DFT results

Q: What does r2SCAN+rVV10 give for monoclinic RbGeI3 (#9)?
A: The static relative permittivity is 11.6.

Task: estimate the DFT (r2SCAN) result for trigonal Ba3Ti3O6(BO3)2 (#157).
Answer: static relative permittivity 28.2

When CuAlSe2 (I-42d) is measured, the static permittivity is 8.28 (in the basal plane, polarised infrared reflectivity).
Q: What does DFT (r2SCAN) give for chalcopyrite CuAlSe2?
A: The static relative permittivity is 8.9.

Experimentally, BaTaO2N (alloy, Pm-3m) has a static permittivity of 220 (film, low-frequency dielectric measurement).
Q: What does DFT (r2SCAN) give for BaTaO2N (P4mm)?
A: The static relative permittivity is 32.9.

Task: estimate the r2SCAN+D4 result for YSeF (Pmmn).
Answer: static relative permittivity 10.4

Task: estimate the r2SCAN+rVV10 result for monoclinic MgIn2Se4 (#11).
Answer: static relative permittivity 10.3

Task: estimate the r2SCAN+rVV10 result for rhombohedral ScCl3 (#148).
Answer: static relative permittivity 6.5

Task: estimate the DFT (r2SCAN) result for tetragonal NdPaO4 (#123).
Answer: static relative permittivity 25.7

Task: estimate the DFT (r2SCAN) result for triclinic KSnF3 (#2).
Answer: static relative permittivity 12.7

Task: estimate the DFT (r2SCAN) result for cubic ThIrSb (#216).
Answer: static relative permittivity 28.1

Q: What does r2SCAN+D4 give for Ti(SCN)2Cl2 (P-1)?
A: The static relative permittivity is 9.6.

Task: estimate the DFT (r2SCAN) result for tetragonal HgZn(SCN)4 (#82).
Answer: static relative permittivity 5.4

Q: What does DFT (r2SCAN) give for monoclinic Na2ZrCl6?
A: The static relative permittivity is 7.7.

Task: estimate the DFT (r2SCAN) result for cubic ZrPdSn (#216).
Answer: static relative permittivity 22.4

Task: estimate the DFT (r2SCAN) result for Ba3Sn2O7 (I4/mmm).
Answer: static relative permittivity 17.2

Q: What does hybrid DFT (HSE06) give for hexagonal BaHgO2 (#194)?
A: The static relative permittivity is 7.8.

Task: estimate the DFT (r2SCAN) result for tetragonal AgZn2InS4 (#121).
Answer: static relative permittivity 9.1

Q: What does r2SCAN+rVV10 give for monoclinic Li3TlCl6 (#5)?
A: The static relative permittivity is 10.9.

When ZrTiO4 (ordered (low-temperature form)) is measured, the static permittivity is 38.3 (ceramic, at 8.7 GHz, 94% dense, slow cooled, cation-ordered).
Task: estimate the DFT (r2SCAN) result for monoclinic ZrTiO4 (#7).
Answer: static relative permittivity 26.6

Task: estimate the DFT (r2SCAN) result for ZnHfF6 (C2/m).
Answer: static relative permittivity 6.6

Q: What does r2SCAN+rVV10 give for trigonal Cs2Ge2Br3Cl3 (#156)?
A: The static relative permittivity is 7.8.

Q: What does DFT (r2SCAN) give for trigonal Bi2TeS2 (#156)?
A: The static relative permittivity is 59.9.